Simulation summary

Experimentally, unstrained NaAsSe2 (gamma, monoclinic Pc) has a band gap of 1.87 eV (powder, 300 K, diffuse reflectance). PBEsol+D3(BJ) gives NaAsSe2 in R-3m (on the lattice of AgAsSe2) a calculated E<sub>g</sub> (direct) of 1.107 eV.
PBEsol gives orthorhombic GaIn<sub>3</sub>As<sub>3</sub>Sb in Pmm2 an E<sub>form</sub> of -0.15 eV atom⁻¹.
mBJ gives CdSnSiGeO7 in P1 (+1.2% uniaxial strain along [010]) (remark: doubtful) a hole effective mass m<sub>h</sub>* harmonically averaged over directions of 2.323 m₀.
As measured, Al0.25Ga0.75N (alloy) has an optical gap of 4.2 eV (film, nanostructure, 10 K, approximate absorption edge, waveguide layer in GaN quantum dot heterostructure, photoluminescence excitation). HSE06@PBE predicts that monoclinic Ga<sub>3</sub>AlN<sub>4</sub> in Pm has a calculated band gap of 3.73 eV.